Simulation summary

Calculations on orthorhombic Pb<sub>8</sub>STe<sub>7</sub> [Pmmm] with HSE06 yield a calculated minimum direct band gap of 0.848 eV.
Calculations on Sb2GaP2As [Cm] with PBE yield an E<sub>f</sub> of 0.05 eV/atom.
With r2SCAN, we obtain for CeGdCuO4 [Cmcm] a net magnetic moment μ of 1.08 μ_B/atom.
With WC, we obtain for monoclinic PdCoFe<sub>2</sub>B<sub>2</sub> [Cm] (lattice parameters set to Fe<sub>2</sub>CoNiB<sub>2</sub> values) a net magnetic moment μ of 0.82 μ_B/atom.
Calculations on B2 RuAl with PBE yield a DOS near E<sub>F</sub> (about ±0.2 eV) of 0.805 states/eV per atom and a mean Fermi velocity ⟨v<sub>F</sub>⟩ of 5.485 10⁵ m/s.
Calculations on fluorite-type In<sub>2</sub>Pt ((001)-plane biaxial strain: -1%) with PBE yield a DOS near E<sub>F</sub> (about ±0.2 eV) of 0.395 states/eV per atom, a mean Fermi velocity ⟨v<sub>F</sub>⟩ of 11.06 10⁵ m/s, an E(ε) − E(0) of 1.517 meV per atom and a mean in-plane stress (negative in compression) of -1.103 GPa.
Calculations on rhombohedral RuBiO<sub>3</sub> [R3c] with PBE yield a mean atomic volume of 12.4 A^3/atom.
Calculations on rock-salt sodium bromide [Fm-3m] (at 4.5 gigapascals) with PBEsol yield a mean atomic volume of 22.4 A^3/atom. In experiments on NaBr (Fm-3m) at ambient pressure, the volume is 26.65 Å³/atom (305 K, diffraction).
Calculations on tetragonal GaIn<sub>3</sub>As<sub>2</sub>Sb<sub>2</sub> [P-4m2] with MACE-MPA-0+D3(BJ) (machine-learned potential) yield a bulk elastic modulus of 52 GPa.
With PBEsol+D3(BJ), we obtain for a sheet of BiAsSTe2 (remark: doubtful) an ionization potential (IP) of 5.08 eV.
Calculations on MgAuGa [P-62m] (+2% biaxial strain in the (11-20) plane, other dimensions held) with PBEsol yield a DOS near E<sub>F</sub> (about ±0.2 eV) of 0.292 states/eV per atom, an E(ε) − E(0) of 7.365 meV per atom and a mean in-plane stress (negative in compression) of 3.452 GPa.
With LDA, we obtain for Ta2MoCo9 [R3m] (+1.6% biaxial strain in the (0001) plane) a DOS near E<sub>F</sub> (about ±0.4 eV) of 0.999 states/eV per atom, an E(ε) − E(0) of 10.45 meV per atom and a mean in-plane stress (negative in compression) of 8.976 GPa.
Calculations on trigonal ReW<sub>3</sub>S<sub>6</sub>Se<sub>2</sub> [P3m1] with GFN1-xTB (tight binding) (remark: doubtful: it relaxed to a cell whose proportions differ from the given one's by over 8%) yield a bulk elastic modulus of 53 GPa.
Calculations on rhombohedral Al<sub>4</sub>CoRhMo<sub>2</sub> [R-3m] (at 12 gigapascals) with PBE yield a DOS near E<sub>F</sub> (about ±0.2 eV) of 1.175 states/eV per atom, a spin polarization around the Fermi energy of -55.99 % and a max. atomic spin moment m<sub>s</sub> of 0.884 Bohr magnetons.
With PET-OMAD-S (machine-learned potential), we obtain for PdIn2Sn2 [I4mm] a mean atomic volume of 22.6 A^3/atom.
Calculations on a sheet of MoSTe (+1.5% biaxial strain in its plane) with HSE06@PBE (remark: doubtful) yield a conduction band minimum below the vacuum level of 3.06 eV.
With PBE, we obtain for orthorhombic Al<sub>8</sub>Cu<sub>6</sub>IrRu [Cmmm] (uniaxial strain ε = +0.5% along [100]) a maximum distance from Cu to its first-shell neighbors of 3.108 Å and a mean transverse strain ε<sub>trans</sub> of -0.195 %.
Calculations on rhombohedral Ru<sub>4</sub>GeSi<sub>3</sub> [R3] with MACE-MPA-0 (machine-learned potential) yield a mean atomic volume of 13.6 A^3/atom.
With GFN1-xTB (tight binding), we obtain for a two-dimensional structure of B<sub>2</sub>PN an electron band mass of 0.55 m_e.
Calculations on LiLa2RuO6 [P21/c] (+1.5% uniaxial strain along [010], other dimensions held) with PBE (remark: not the ground state) yield a nearest-neighbor distance averaged over all atoms of 2.076 Å, a shortest bond length from Ru to its first coordination sphere of 1.971 Å and a maximum distance from Ru to its first-shell neighbors of 1.985 Å.
With PBEsol, we obtain for BaAl2TiO6 [P4/mmm] a calculated minimum direct band gap of 0.914 eV.
Calculations on rhombohedral Mg<sub>2</sub>Cd<sub>3</sub>S<sub>4</sub>Se [R3m] with PBE yield a ρ<sub>calc</sub> of 3.849 g/cc, a nearest-neighbor distance averaged over all atoms of 2.535 Å, a lattice constant a of 4.164 Å, a c-axis length of 51.12 Å and a mean Mg-site bond distance (CN = 4) of 2.515 Å.
With MACE-MPA-0 (machine-learned potential), we obtain for 2H-copper indium oxide [P6<sub>3</sub>/mmc] (remark: without LO-TO splitting) a highest-frequency Γ mode without LO–TO splitting of 638 1/cm. In the lab, CuInO2 (3-layer polytype, R-3m) shows a highest zone-centre phonon of 678 cm⁻¹ (powder, Raman).
With Stillinger-Weber (force field), we obtain for rhombohedral Zn<sub>2</sub>SeTe [R3m] (remark: without LO-TO splitting) a highest-frequency Γ mode without LO–TO splitting of 314 1/cm.
With rigid-ion Morse (force field), we obtain for orthorhombic Sn<sub>3</sub>SiO<sub>8</sub> [Immm] ((001) in-plane biaxial strain of +2.25%, no out-of-plane cell relaxation) an E(ε) − E(0) of 18.37 meV per atom and a mean in-plane stress (negative in compression) of 11.17 GPa.
Calculations on a two-dimensional structure of GaInS<sub>2</sub> (lattice parameters set to InGaSe<sub>2</sub> values) with PET-MAD-S 1.6+D3(BJ) (machine-learned potential) (remark: without LO-TO splitting) yield a highest-frequency Γ mode without LO–TO splitting of 302 1/cm.
With r2SCAN, we obtain for NbTaN2 [P-3m1] (on the lattice of HfTaN2) a calculated band gap of 0.00 eV.
With WC, we obtain for orthorhombic MnMgSeTe [Pmm2] a hole effective mass (harmonic mean over directions) of 0.850 m_e and a max. atomic spin moment m<sub>s</sub> of 4.039 Bohr magnetons.
With PBE+D3(BJ), we obtain for orthorhombic Sn<sub>2</sub>MoNbS<sub>8</sub> [Pmm2] a mean atomic volume of 20.4 A^3/atom.
With PBE, we obtain for trigonal MoWTaP<sub>3</sub> [P3m1] a DOS near E<sub>F</sub> (about ±0.2 eV) of 0.444 states/eV per atom.
Calculations on tetragonal Sn<sub>2</sub>Na [I4/mmm] (lattice parameters set to NaIn<sub>2</sub> values) with r2SCAN yield a DOS near E<sub>F</sub> (about ±0.2 eV) of 0.469 states/eV per atom and a mean Fermi velocity ⟨v<sub>F</sub>⟩ of 9.473 10⁵ m/s.
Calculations on trigonal CrNbTa<sub>2</sub>N<sub>4</sub> [P3m1] ((0001)-plane biaxial strain: +3.6%) with PBE (remark: doubtful) yield a strain component in the direction normal to (0001) of -4.236 %.